Computed values

According to optB88-vdW//r²SCAN+rVV10, the reaction Ta(NMe2)5 → C10H29N5Ta* + H* (by C-H scission; Ta(NMe2)5 = pentakis(dimethylamido)tantalum) on clean Co(0001) (A = 0.84 nm² per cell) (remark: r2SCAN+rVV10 missed its lab check on barriers; crowded by its periodic images) has a transition-state energy relative to the adsorbed state of 0.46 eV and a saddle-point energy relative to the isolated reactants of -1.01 eV.
At the GGA-PBEsol level, La on Hf's site in a stack of monoclinic HfO2(010) between Pt(111) electrodes (2.3 Å from the electrode's outer plane at interface 1, at a site bonded to 7 O, 9.4×10¹³ per cm²) (remark: one site in one model; includes another atom's leaving its site; only its sign was checked against measurements) shows a change in electron barrier height, ΔΦ_B,n (positive = higher EWF) of 0.02 eV.
According to DFT-LDA, Be-Sn co-doped wurtzite AlN with 8.33% Be and 8.33% Sn on the cation sites (unstressed, disorder represented by a single Al40Be4Sn4N48 quasirandom cell) (remark: the same calculation in r2SCAN+rVV10 missed its lab check) has a thickness-extensional coupling factor squared, k_t² of 8.5 %.
At the r²SCAN+rVV10 on rescaled rev-vdW-DF2 geometries level, a substitutional P impurity at a lattice site 2.3 Å beneath the (111) surface of Pt (off-site relaxation of P) (remark: the same calculation in rev-vdW-DF2 missed its lab check on pure metals) shows a ΔE_sub (P from PH3(g) − 3/2 H2(g), Pt to Pt(s)) of -1.29 eV and a segregation energy relative to the equivalent site 4.6 Å below the surface (negative if this site is favored) of -1.00 eV.
At the CCSD(T)//ωB97X-D3(BJ) level, the gas-phase electron-impact dissociative ionization PF2Br + e⁻ → Br⁺ + PF2 + 2e⁻ (remark: not checked against measurements) shows a thermochemical threshold at 0 K of 14.61 eV.
At the r²SCAN+rVV10 level, P21/c monoclinic ZrO2 with cation-site Y (12.5%) and anion-site F (6.25%) (unstressed, disorder represented by a single Zr28Y4O60F4 quasirandom cell) shows an effective number of nearest neighbors of Y of 6.8, a mean interatomic distance from Y to its bonded neighbors of 2.254 Å, an effective number of nearest neighbors of Zr of 6.7, a mean interatomic distance from Zr to its bonded neighbors of 2.143 Å, an effective number of nearest neighbors of O of 3.4 and a mean interatomic distance from O to its bonded neighbors of 2.151 Å.
According to HISS, GeO2/Ge(001) interface with a nearby oxygen vacancy (d = 0.8 Å into Ge from interface 2, 2 bonded Ge neighbours) (remark: one site in one model; not converged with the cell's size; the same calculation in HSE06 missed its lab check) has a disproportionation energy U_eff for 2 D^q → D^(q+1) + D^(q−1), q = -1 of 0.12 eV.
According to transition-state theory on rev-vdW-DF2//r²SCAN+rVV10, the ligand transfer F* + TiCl4 → Cl* + TiFCl3, which hands Cl to a top Ti atom (originally bonded to 4 O and 2 F) on fluorinated anatase TiO2 (101) slab with 10.3 F atoms per square nanometre (surface area of 1.16 nm² per cell) (remark: r2SCAN+rVV10 missed its lab check on barriers; a lower path may exist) has a log10 r (r in s⁻¹ per free site) from the gas phase at 1 Torr, 150 °C of -6.2, a log10 r (r in s⁻¹ per free site) from the gas phase at 1 Torr, 250 °C of -4.9, a log10 r (r in s⁻¹ per free site) from the gas phase at 1 Torr, 350 °C of -3.9, a log10 of the kinetic constant in s⁻¹ for the adsorbed molecule passing over the barrier at 150 °C of 2.0, a log10 of the kinetic constant in s⁻¹ for the adsorbed molecule passing over the barrier at 250 °C of 3.9 and a log10 of the kinetic constant in s⁻¹ for the adsorbed molecule passing over the barrier at 350 °C of 5.1.
At the HSE06 on r²SCAN geometries level, a Ga atom (neighbours O at 1.82, 1.82 and 1.83 Å; nearest metal Zn at 2.84 Å; 1.92 Å from the defect) with the most spin in its sphere at an O vacancy (charge +1; the missing O was bonded to 2 Ga and 1 Zn; nearest metals Ga at 1.8 Å, Ga at 1.9 Å, Zn at 2.7 Å, Ga at 3.5 Å and Zn at 3.6 Å) in amorphous 1:3:2 indium-gallium-zinc oxide (remark: not checked against measurements; a learned potential made the glass; this method's Ga and In couplings were 30 to 70% too small in two measured radicals; the isotropic part lacks core polarization; this form is never the stable one in HSE06) shows a Fermi contact term of the ⁶⁹Ga nucleus of 946 MHz, a ⁶⁹Ga principal HFCC (smallest in magnitude) of 888 MHz, a principal ⁶⁹Ga hyperfine coupling constant of intermediate magnitude of 893 MHz and a ⁶⁹Ga hyperfine principal value (largest in magnitude) of 1057 MHz.
According to LAK on r²SCAN geometries, the O atom (of those within 4 Å) whose 1s level changes most at an O vacancy holding one H (charge +1) in In2O3 (amorphous) (remark: such values missed their lab check; a learned potential made the glass; some sites include a lasting rearrangement of the glass) has a ¹⁷O NMR quadrupolar coupling magnitude abs(C_Q), averaged over 12 sites of 3.73 MHz, an unsigned ¹⁷O QCC (C_Q), min. over 12 sites of 1.52 MHz, a max abs(C_Q) of ¹⁷O over 12 sites of 5.62 MHz, a 1σ width of the distribution of oxygen-17 quadrupolar coupling (C_Q) magnitudes over 12 sites of 1.36 MHz, a size of the quadrupole coupling C_Q of ¹⁷O (mean over the 7 sites where it's bonded to 3 In) of 4.74 MHz and a size of the quadrupole coupling C_Q of ¹⁷O (mean over the 5 sites where it's bonded to 4 In) of 2.32 MHz.
According to RPBE, interstitial O at the metastable form of the coincidence interface of RuAl(110) with O-terminated α-quartz SiO2(0001) (1.26 nm² of interface per solute atom, surface cell ratio 10:6, relative rotation 0°, residual SiO2 strain 1.1% / -1%) (remark: not checked against measurements; an idealized interface, with no sites tried inside the SiO2; the partner has distorted; the clean interface may be only metastable; the host has moments that may be an artifact; the interface was relaxed in a higher electronic state) has a ground-state-site segregation energy from an interstitial site in bulk RuAl (negative if energetically favourable) of -2.79 eV.
At the PBEsol ΔSCF on r²SCAN+rVV10 geometries level, a surface O atom (bonded to H and 2 Zn; accepting an H bond from O, donating an H bond to O; 0.3 Å above the adsorbate-free surface's top heavy atom) beside reacted acetic acid (split into C2H3O2 (on Zn) and H (on O)) on hydroxylated wurtzite ZnO(0001) surface with 5.6 OH per nm² in bridge sites (areal coverage of 0.92 per square nanometer) (remark: the slab has an unscreened polarization field; the slab's own field lowers the top's lines by roughly 0.2 eV against the substrate's; other products may be lower) shows an O 1s BE (vs. E_vac of the adsorbate-free surface, one-point calibration to experiment) of 534.36 eV and a binding energy offset of the oxygen 1s photoemission peak from the substrate's own peak of 0.83 eV.
According to r²SCAN+rVV10, the etch step *HfF5 + *O + HF(g) + HF(g) → *HfF5-F + *O-H + HF(g) (HF splitting its H-F bond over HfF5 and O, with a second HF as the proton's relay) on am-HfO2 with 6.7 F per nm² of surface (at a site where one Hf atom starts bonded to F at 1.89, F at 2.06, F at 2.09, F at 2.15, F at 2.16, O at 1.96 Å, 1.19 nm² cell) (remark: one patch of a glass that a learned potential made; one site of one small amorphous model; the surface is metastable, as it has a lower form) has a length of the newly formed Hf-F bond in the product of 1.93 Å and a length of the newly formed O-H bond in the product of 0.97 Å.
At the r²SCAN-D4//ωB97X-D3(BJ) level, the SiCl2Br + Cl⁻ channel of DEA to gaseous SiCl3Br (remark: not checked against measurements) shows a thermochemical threshold at 0 K of 0.90 eV.
According to HSE06 on r²SCAN geometries, an O atom (bonded to 2 Ga and 1 Zn; 3.63 Å from the defect) at interstitial H (charge -1; as a hydroxyl; nearest metals Ga at 2.2 Å, Ga at 2.3 Å, Ga at 2.6 Å, Zn at 2.7 Å and Ga at 2.8 Å) in amorphous InGaZnO4 (cooled at 270 K/ps) (remark: such values missed their lab check; a learned potential made the glass; metals trap two of the electrons, and in HSE06 such forms are almost never as stable as charge +1; includes a lasting rearrangement of the glass) has a ¹⁷O C_Q of 3.97 MHz.
According to B2GP-PLYP-D3(BJ)//ωB97X-D3(BJ), the gas-phase dissociative ionization e⁻ + SiH3(CH2SiMe3) → SiH3 + CH2SiMe3⁺ (rearranged) + 2 e⁻ (remark: not checked against measurements) has a thermochemical threshold at 0 K of 10.16 eV.
At the rev-vdW-DF2 level, the C6H6 adlayer on the Si-terminated TiSi(210) surface (b < c < a) (in-plane cell area 1.95 nm²) shows an electron work function at a surface coverage of 2.1 nm⁻² of 3.81 eV, an adsorbate Bader charge, averaged over the adlayer, at 2.1 adsorbates/nm² of -0.06 e, an electron work function at a surface coverage of 2.6 nm⁻² of 3.71 eV, an adsorbate Bader charge, averaged over the adlayer, at 2.6 adsorbates/nm² of -0.06 e, an electron work function at a surface coverage of 3.1 nm⁻² of 3.62 eV and an adsorbate Bader charge, averaged over the adlayer, at 3.1 adsorbates/nm² of -0.06 e.
At the r²SCAN+rVV10 level, pyridine adsorbed on Ru(0001) surface covered by disordered RuO2 with 3.8 OH/nm² (Ru native-oxide model) (A = 1.57 nm² per cell) (remark: includes a rearrangement of the surface; one patch of a glass that a learned potential made) shows a minimum interatomic distance between N of the adsorbed molecule and Ru of the substrate surface of 2.05 Å and a Bader charge of the adsorbate of 0.25 e.
At the HSE06 on r²SCAN geometries level, an O atom (bonded to 1 In and 3 Zn; 3.93 Å from the defect) at interstitial H (charge -1; as H on metal; nearest metals Zn at 1.7 Å, Zn at 1.8 Å, Zn at 2.7 Å, Zn at 3.1 Å and Zn at 3.2 Å) in amorphous In-Ga-Zn oxide (In:Ga:Zn = 5:1:6) (remark: such values missed their lab check; a learned potential made the glass; usually not the lowest form at this charge) shows a ¹⁷O C_Q of -2.22 MHz.
According to ωB97M-V//r²SCAN+rVV10, the reaction [C5H7O2]* + Hf(OtBu)4 → OtBu* + [C5H7O2]Hf(OtBu)3 (Hf(OtBu)4 = tetrakis(tert-butoxo)hafnium) at a full inhibitor layer of acetylacetone (enol) (bound by Hacac + NH2* → C5H7O2* + NH3; 3.4 per nm²), less one molecule per cell, on amorphous Si3N4 surface with 4.3 NH2 nm⁻² and 4.3 NH nm⁻² (A = 1.16 nm² per cell) (remark: not checked against measurements; crowded by its periodic images; from a constrained structure, not a true saddle; its edge-sharing tetrahedra may be unusually reactive; one patch of a glass that a learned potential made; the slab has a lower form) has a transition-state energy relative to the adsorbed state of 4.85 eV.
According to r2SCAN meta-GGA, an O atom (bonded to 1 In and 3 Zn; 2.84 Å from the defect) at an O vacancy (charge 0; the missing O was bonded to 4 Zn; nearest metals Zn at 1.7 Å, Zn at 1.9 Å, Zn at 2.1 Å, Zn at 2.8 Å and Zn at 2.9 Å) in amorphous In-Zn oxide (In:Zn = 1:5) (remark: such values missed their lab check; a learned potential made the glass; it may ionize in a larger cell) has a ¹⁷O C_Q of -1.35 MHz and an EFG asymmetry parameter η of 0.60.
In experiments on NiSi3Y (Cmmm), a = 3.93, b = 21.021, c = 3.96 Å (single crystal, single-crystal X-ray diffraction, on the paper's own axes). At the r2SCAN meta-GGA level, NiSi3Y (space group Cmmm) (setting with a shortest and b longest) shows a cell length a of 3.924 Å, a unit-cell parameter b of 20.934 Å and a lattice constant c of 3.957 Å.
At the harmonic transition-state theory on optB88-vdW//rev-vdW-DF2 level, the reaction Mo((CH3)3CNH)((CH3)3CN)(NH3)* → Mo((CH3)3CNH2)((CH3)3CN)(NH2)* on Mo/N-terminated β-Mo2N(001) (remark: the same calculation in rev-vdW-DF2 missed its lab check on barriers; the program warned about an electronic state; further bonds break past the saddle) shows a log10(k_1/s⁻¹), forward step, T = 200 °C of 0.9, a log10(k_1/s⁻¹), forward step, T = 300 °C of 3.0, a log10(k_1/s⁻¹), forward step, T = 400 °C of 4.4 and a common logarithm of the rate constant of the back reaction in s⁻¹ at 300 °C of 4.3.
At the optB88-vdW//rev-vdW-DF2 level, O–O bond cleavage (O2* → 2 O*) on Ru(0001) at a Cp precoverage of 1.3 per nm² (in-plane cell area 1.59 nm²) (remark: the same calculation in rev-vdW-DF2 missed its lab check on clean surfaces' barriers; any barrier to entering the layer is left out) shows an E_a,app (from the gas-phase reactant) of -2.42 eV.